Calculated properties

At the MS2 level, BeAlSiO4(OH) (P21/c) shows a formation energy per atom of -2.6 eV per atom. In experiments on it, the formation enthalpy is -2533 kJ/mol (euclase, 298 K).

At the HSEsol level, MoBr3 (Pmmn, orthorhombic) shows a formation energy per atom of -0.8 eV per atom. Experiment gives MoBr3 (phase not stated) a formation enthalpy of -284 kJ/mol (298 K).

According to RPA, B1 CaSe (after r2SCAN+rVV10 structural relaxation) has a formation energy per atom of -2.3 eV per atom. As measured, it has a formation enthalpy of -383.1 kJ/mol, or -1.985 eV/atom (powder, 298.15 K, recalculated from old calorimetry, sample of doubtful quality, solution calorimetry).

According to MS2, B33 HfPt (Cmcm) has a formation energy per atom of -1.1 eV per atom. As measured, it has a formation enthalpy of -226 kJ/mol (experimental value quoted from Gachon et al.).

At the LAK level, Cs2TeI6 (Fm-3m, cubic) shows a formation energy per atom of -0.9 eV per atom.

According to r2SCAN+D3, Rb2CuCl4 (Cmce, orthorhombic) has a formation energy per atom of -1.7 eV per atom.

At the revPBE+D3 level, AsSeI (P21/c, monoclinic) shows a formation energy per atom of -0.2 eV per atom.

According to r2SCAN+D4, Ba3P3O10Cl (Pca21) has a formation energy per atom of -3.0 eV per atom.

At the OFR2 level, RuGa2 (Fddd, orthorhombic) shows a formation energy per atom of -0.4 eV per atom. In the lab, RuGa2 (Fddd) shows a formation enthalpy of -123 kJ/mol, or -0.425 eV per atom (give or take 0.017, by direct synthesis calorimetry).

At the HSE06 level, NaB15 (Imma, orthorhombic) shows a formation energy per atom of -0.1 eV per atom.

According to RPA, rhombohedral InSe (after r2SCAN+rVV10 structural relaxation) has a formation energy per atom of -0.6 eV per atom. Experiment gives it a formation enthalpy of -118 kJ/mol (at 298 K).

At the r²SCAN level, Zr2SnC MAX phase shows a formation energy per atom of -0.9 eV per atom.

According to PBEsol, YAu3 (Pmmn, orthorhombic) has a formation energy per atom of -0.7 eV per atom.

According to r²SCAN, BiTeCl (P63mc, hexagonal) has a formation energy per atom of -0.7 eV per atom. As measured, BiTeCl (P63mc) has a formation enthalpy of -165.2 kJ/mol (298 K, from decomposition vapour pressure data).

At the vdW-DF2 level, Ba6BiB3S12 (P21/c, monoclinic) shows a formation energy per atom of -1.6 eV per atom.

According to r²SCAN, Ba2HgS5 (Pnma, orthorhombic) has a formation energy per atom of -1.4 eV per atom.

According to optB88-vdW, InN has a formation energy per atom of 0.0 eV per atom. Measurements on it find a formation enthalpy of -4.8 kcal/mol (298 K).

According to revPBE, chalcopyrite AgGaSe2 (I-42d, tetragonal) has a formation energy per atom of -0.4 eV per atom. Experiment gives it a formation enthalpy of -239.4 kJ/mol (298 K, EMF).

At the PBE0 level, gamma-CuI (F-43m, cubic) shows a formation energy per atom of -0.4 eV per atom. In experiments on it, the formation enthalpy is -16.4 kcal/mol, or -0.356 eV/atom (298 K).

According to vdW-DF3-opt2, CaB6 (Pm-3m, cubic) has a formation energy per atom of -0.4 eV per atom. When it is measured, the formation enthalpy is -28.6 kcal/mol (298 K).

According to PBE, antifluorite Na2Se has a formation energy per atom of -1.1 eV per atom. Measurements on it find a formation enthalpy of -337.7 kJ/mol (298.15 K).

At the LDA level, cubic CdS (F-43m, cubic) shows a formation energy per atom of -0.6 eV per atom. Experiment gives it a formation enthalpy of -147.6 kJ/mol (powder, 298 K, oxide melt drop solution calorimetry).

At the B3LYP level, Ni3Sn-type Sc3In shows a formation energy per atom of -0.3 eV per atom.

According to r²SCAN, SiI4 (Pa-3, cubic) has a formation energy per atom of -0.4 eV per atom. As measured, SiI4 (Pa-3) has a formation enthalpy of -189.5 kJ/mol (298 K).

At the LDA level, ICl (P21/c, monoclinic) shows a formation energy per atom of -0.3 eV per atom. As measured, ICl (P21/c) has a formation enthalpy of -8.4 kcal/mol (298 K).

At the r2SCAN+D3 level, B1 HfN shows a formation energy per atom of -2.0 eV per atom. As measured, it has a formation enthalpy of -369.4 kJ/mol (NaCl type).

According to optB88-vdW, rubidium-intercalated graphite (RbC8) has a formation energy per atom of 0.0 eV per atom. Experiment gives it a formation enthalpy of -47.8 kJ/mol.

According to PBE0, Cs2ZnGe3S8 (P21/c, monoclinic) (remark: it relaxed far from the starting structure) has a formation energy per atom of -0.8 eV per atom.

According to revPBE, LiAl(PO4)(OH) (P-1, triclinic) has a formation energy per atom of -2.2 eV per atom.

According to rev-vdW-DF2, Zr2Ga (I4/mcm, tetragonal) has a formation energy per atom of -0.5 eV per atom. Experiment gives Zr2Ga (I4/mcm) a formation enthalpy of -160.2 kJ/mol (powder, high-temperature direct synthesis calorimetry).

At the revPBE level, BaCuTeF (P4/nmm) shows a formation energy per atom of -1.9 eV per atom.

At the PBE+D3 level, WB4 (P63/mmc, hexagonal) shows a formation energy per atom of -0.3 eV per atom.